With PET-OMAD-S (machine-learned potential), we obtain for AgCuN [P-6m2] (remark: without LO-TO splitting) a top optical phonon of 538 cm⁻¹. Calculations on bcc tantalum metal with r2SCAN yield a volume of 18.1 Å³ per atom. In experiments on it, the volume is 18.01 Å³/atom (diffraction). With r2SCAN, we obtain for GeSnO3 [Amm2] an energy of formation of -1.41 eV per atom. With optB88-vdW, we obtain for NbTi₃C₂Si₂ [Pmm2] a volume of 14.1 Å³ per atom. Calculations on gamma-magnesium dihydride [Pbcn] (+1% biaxial strain in the (001) plane) with PBE yield a lattice constant a of 4.541 Å, a lattice constant b of 5.486 Å, a lattice constant c of 4.893 Å, a density of 1.434 g/cm³, a mean distance to the nearest neighbour of 1.924 Å and a shortest distance from Mg to its first shell of neighbours of 1.924 Å. Experiment gives MgH2 (Pbcn) a = 4.521, b = 5.438, c = 4.934 Å (295 K, powder diffraction, on the paper's own axes). Experiment gives unstrained MgH2 (β, rutile, P42/mnm) a density of 1.42 g/cm³ (from unit cell). With r2SCAN+D3(BJ), we obtain for BaSrP₄O₁₂ [P2/m] a calculated band gap of 5.84 eV. With HSE06, we obtain for zinc-blende gallium(III) phosphide [F-43m] a calculated band gap of 2.34 eV. As measured, it has a band gap of 2.26 eV (approximate). With HSEsol, we obtain for the indium vanadium oxide InVO₃ [R32] a net moment of 0.40 μB per atom. Calculations on Nb₂Ti₆Si₇Ge [Pmmm] with r2SCAN yield a volume of 15.0 Å³ per atom. Calculations on ZrGeSi₂O₈ [P3] (at 4 GPa) with GLLB-SC yield a mean electron mass of 0.73 electron masses. With PBEsol, we obtain for purple gold [Fm-3m] (on the lattice of AuIn2) a bulk modulus of 14 GPa. Calculations on the lutetium titanium oxide Lu₄Ti₃O₁₂ [R-3] (-3% biaxial strain in the (0001) plane, other dimensions held) with PBE0 yield a calculated band gap of 5.54 eV. With BLYP, we obtain for Li2NbSe2 [P-4m2] (+2.4% biaxial strain in the (001) plane) a density of states within about 0.2 eV of the Fermi level of 0.954 states/eV per atom, an energy relative to the unstrained cell of 4.384 meV/atom and a mean in-plane stress, positive in tension of 1.240 GPa. With PBE+D4, we obtain for Al₂PAs [R3m] a bulk modulus of 80 GPa. Calculations on Fe3C [Pnma] (-1.5% biaxial strain in the (100) plane) with PBEsol (remark: doubtful) yield a strain normal to the (100) plane of 1.211 %. With PBEsol, we obtain for SiGe₂N₄ [P2₁/m] a hole mass (harmonic mean over directions) of 1.469 m_e. Calculations on Na3CuBr4 [P-43m] with MACE-MPA-0 (machine-learned potential) yield an energy of formation of -1.31 eV per atom. Calculations on the Mn-Ir-Al compound MnIrAl₂ [P4/mmm] with PBEsol yield a longitudinal speed of sound in a polycrystal of 6.029 km/s, a transverse speed of sound in a polycrystal of 3.391 km/s and an elastic Debye temperature of 479.4 K. With PBEsol, we obtain for NiAs-type MoN [P63/mmc] (+1% biaxial strain in the (0001) plane, other dimensions held) a calculated band gap of 0.00 eV. Measurements on unstrained MoN (P63mc) find a band gap of 0 eV (a metal, no gap). Calculations on the tungsten molybdenum sulfide W₃MoS₈ [Imm2] (-3% uniaxial strain along [100]) with PET-MAD-S 1.6+D3(BJ) (machine-learned potential) yield a volume of 17.6 Å³ per atom. Calculations on SnCSi₆ [P-42m] with rev-vdW-DF2 yield a calculated band gap of 0.00 eV. With PET-OMat-S (machine-learned potential), we obtain for Zr₃CN [R3c] an energy of formation of -1.10 eV per atom. Calculations on rutile niobium(IV) oxide [P4₂/mnm] (at 6 GPa) with revTPSS yield a density of states within about 0.2 eV of the Fermi level of 0.477 states/eV per atom. With PBE+D2, we obtain for MnTiSe₂Br₂ [Pmm2] a density of states within about 0.2 eV of the Fermi level of 0.411 states/eV per atom, a spin polarisation near the Fermi level of 55.34 % and a largest spin moment on one atom of 3.872 μB. With rev-vdW-DF2, we obtain for SnZnS2 [P-6m2] a lattice constant a of 3.840 Å, a lattice constant c of 17.49 Å, a density of 3.692 g/cm³ and a mean distance to the nearest neighbour of 2.428 Å. Calculations on aluminium antimonide [F-43m] (+1% uniaxial strain along [111]) with HSE06 (remark: doubtful: the k-points may have missed a band edge, or a crossing of bands) yield a calculated band gap of 1.72 eV. In the lab, unstrained AlSb (zincblende, F-43m) shows a band gap of 1.6 eV (0 K). With PBE, we obtain for the Co-Ni-Cu compound Co₂Ni₃Cu₂ [R3m] (-2% biaxial strain in the (0001) plane) a net moment of 0.71 μB per atom. Calculations on zincochromite (zinc chromite) (spins ferromagnetic) with revPBE yield a largest spin moment on one atom of 3.041 μB. Calculations on SiSSe [P3m1] (+1.5% shear strain between [1-100] and [0001]) with PBE+D3(BJ) yield a lowest optical phonon at the zone centre (negative if imaginary) of 177.6 cm⁻¹, a mean electronic relative permittivity of 8.595 and a long-wavelength refractive index (mean over directions) of 2.932. Calculations on dhcp copper (+1.5% uniaxial strain along [11-20], other dimensions held) with GFN1-xTB (tight binding) yield an energy relative to the unstrained cell of 1.029 meV/atom and a uniaxial stress, positive in tension of 1.447 GPa. Calculations on rutile (titania) (+3% biaxial strain in the (110) plane, other dimensions held) with LDA yield a calculated band gap of 1.73 eV. In the lab, unstrained TiO2 (rutile, P42/mnm) shows a band gap of 3.0 eV (direct). With PBE, we obtain for SiGe₃O₈ [Immm] a hole mass (harmonic mean over directions) of 1.299 m_e.